Calculated properties

Ag2GeS2Te (Cmc21) was studied in r²SCAN, where its mean atomic volume equals 25.2 Å³ per atom.

The Ru_Ag defect in monoclinic AgNCO (P2_1/m) (1/8 substitution) was studied in r²SCAN (remark: doubtful: it includes the strain energy of another functional's geometry), where its ΔE_sub equals 2.46 eV.

Within HSE06, the neutral Va_In defect (site 2 of 3) in tetragonal In6Co (P4/mmm) (In-rich case, periodic cell with 28 atoms) (remark: doubtful: it includes the strain energy of another functional's geometry) is found to have a formation enthalpy of 0.16 eV.

The (110) surface of Pd3CuGa2 (P4/mmm) (6.6 Å film) was studied in MACE-MPA-0 (machine-learned potential), where its E_surf equals 0.87 J/m2.

The Cr_Cd defect in tetragonal CdAs2 (cadmium diarsenide) (I4_122) (1/16 substitution) was studied in HSE06, where its ΔE_sub equals 0.48 eV.

orthorhombic AlGaBSb3 (Imm2) was studied in HISS, where its mean atomic volume equals 24.7 Å³ per atom.

Within HSE06, the neutral As_i defect in triclinic Pb4AsI5 (P-1) (supercell size: 30 atoms) is found to have a calculated widest band gap in the vicinity of the Fermi level of 0.473 eV and a calculated ε(lowest unoccupied) − ε(highest occupied) of 0.000 eV.

V3Te2Se4 (Cm) was studied in r2SCAN+D3(BJ), where its average nearest-neighbor distance around Te (CN = 3) equals 2.693 angstrom and its average nearest-neighbor distance around Se (CN = 3) equals 2.474 angstrom.

Within HSEsol, the (001) surface plane of tetragonal ZnAs2 (zinc diarsenide) (P4_32_12) (19.3 Å thick film) is found to have a calculated band gap of 1.72 eV. When bulk ZnAs2 (P21/c) is measured, the band gap is 0.92 eV.

Within HSE06, TlGeVCl6 (P312) (remark: doubtful) is found to have a calculated widest band gap in the vicinity of the Fermi level of 1.746 eV.

orthorhombic AlInN2(010) (Pna2_1) (10.0 Å thick film) was studied in TPSS, where its VBM depth below vacuum equals 5.47 eV.

monoclinic Tl6Sr3AsP5 (Cm) was studied in PET-OMAD-S (machine-learned potential), where its vt (polycrystal) equals 1.940 km s⁻¹ and its elastic-constant Debye temperature TD equals 212.4 K.

tetragonal BiLaBa (I4/mmm) was studied in HSE06 (remark: doubtful: it includes the strain energy of another functional's geometry), where its heat of formation equals -0.92 eV per atom.

Within vdW-DF-C09, the Re_Ti defect in titanium dioxide-II (1/8 substitution) (remark: doubtful: it includes the strain energy of another functional's geometry) is found to have a ΔE_sub of 6.09 eV.

Within HSE06, the Fe_Zn defect in wurtzite zinc telluride (P6_3mc) (x_Fe = 25%) (remark: doubtful: the run may have ended in a false, metastable or unconverged electronic or spin state) is found to have a calculated widest band gap in the vicinity of the Fermi level of 0.312 eV, a calculated ε(lowest unoccupied) − ε(highest occupied) of 0.000 eV and a total magnetic moment per cell of 3.998 μ_B. As measured, ZnTe (P63mc) has a band gap of 2.3 eV (nanostructure, micro-photoluminescence of single nanowires at room temperature).

Within PBEsol, the Cu_Ga defect in chromium gallium carbide MAX phase (1/8 substitution) is found to have a unit-cell parameter a of 2.819 angstrom, a lattice parameter c of 12.43 angstrom, a mean distance between the dopant and its 12 nearest neighbours of 2.722 angstrom and a ΔV/V (per-atom volumes) of -0.481 %.